DFT results

Compound	Symmetry	Case	Theory	Calculated band gap [eV]	experiment
zinc-blende GaSb	F-43m	-	hybrid DFT (HSE06)	0.76	band gap 0.73 eV (zincblende, 300 K)
(110) RuCuZn2 surface	#225	6.2 Å film	hybrid DFT (HSE06)	0.00	-
Ta7Mo	-	(100) film, about 9 Å thick ({110} on the underlying cubic axes), with Cr for the outermost Mo	hybrid DFT (HSE06)	0.00	-
Sr2ScO3F	#129	-	hybrid DFT (HSE06)	5.24	Sr2ScO3F (K2MgF4-type layered perovskite, I4/mmm): band gap 5.38 eV (powder, diffuse reflectance spectroscopy)